First-principles data

At the SCAN+rVV10 level, GaMo2C (P-6m2, hexagonal) shows a volume of 12.9 A^3/atom.

At the PET-OMat-S (machine-learned potential) level, YSc2InN4 (Pmmm) (+2.25% biaxial strain in the (010) plane) shows a volume of 13.1 A^3/atom.

At the DFT-r2SCAN level, Ti2TaSiC4 (P3m1, trigonal) shows a volume of 12.7 A^3/atom.

According to DFT-PBEsol, ScY3O6 (R-3, rhombohedral) (-1% uniaxial strain parallel to [11-20]) has a volume of 13.8 A^3/atom.

At the rVV10 level, TaSn2Se4Te2 (C2/m, monoclinic) ((001)-plane biaxial strain: -1%) shows a volume of 28.1 A^3/atom.

At the PET-OMat-S (machine-learned potential) level, AlLuLa2O6 (R-3, rhombohedral) shows a volume of 12.9 A^3/atom.

At the DFT-r2SCAN level, AlHgIrTi (F-43m, cubic) shows a volume of 16.0 A^3/atom.

At the DFT-PBEsol level, CaBa2S3 (P-3m1, trigonal) shows a volume of 28.4 A^3/atom.

In experiments on BN (F-43m), the volume is 5.91 Å³/atom (diffraction). At the CHGNet 0.3.0+D3(BJ) (machine-learned potential) level, BN (F-43m, cubic) shows a volume of 5.8 A^3/atom.

At the HSE06+D3(BJ) level, Sn3TeS3Se2 (Cm) shows a volume of 24.1 A^3/atom.

At the DFT-PBEsol level, NiScLiSi (F-43m, cubic) shows a volume of 12.9 A^3/atom.

At the PET-OMat-S (machine-learned potential) level, Mn2YGe2 (I4/mmm, tetragonal) shows a volume of 16.8 A^3/atom.

At the r2SCAN+D3(BJ) level, GaIn3Se3S (Cm, monoclinic) (+1% uniaxial strain parallel to [001]) shows a volume of 27.7 A^3/atom.

According to optB88-vdW, Cu3NiMg2 (R-3m, rhombohedral) has a volume of 14.0 A^3/atom.

At the B3LYP+SOC level, Li8SF6 (R-3, rhombohedral) shows a volume of 10.8 A^3/atom.

As measured, Mn (I-43m) has a volume of 12.21 Å³/atom (298 K, diffraction). According to rev-vdW-DF2, Mn (R-3m) has a volume of 10.5 A^3/atom.

At the PET-OMat-S+D3(BJ) (machine-learned potential) level, RbCsTe2 (Pmc21, orthorhombic) shows a volume of 41.3 A^3/atom.

According to r2SCAN+D3(BJ), GeBiTe3 (R-3) (+4.5% uniaxial strain along [1-100]) has a volume of 34.4 A^3/atom.

At the DFT-PBEsol level, ErRbK2I6 (R3, rhombohedral) shows a volume of 47.5 A^3/atom.

At the DFT-HSE06 level, MoSrF6 (P312, trigonal) ((11-20)-plane biaxial strain: +1.6%) shows a volume of 17.5 A^3/atom.

According to PET-OMat-S (machine-learned potential), pyrochlore Ti2Lu2O7 ((001)-plane biaxial strain: -0.5%) has a volume of 11.4 A^3/atom.

According to r2SCAN+D3(BJ)-ATM, CaSiF6 (R-3, rhombohedral) has a volume of 12.9 A^3/atom.

According to DFT-r2SCAN, Pb4CdSTe4 (R-3m) has a volume of 31.7 A^3/atom.

At the r2SCAN+D3(BJ) level, SnHfS2Se2 (Cm, monoclinic) (-4.5% uniaxial strain parallel to [001]) shows a volume of 24.0 A^3/atom.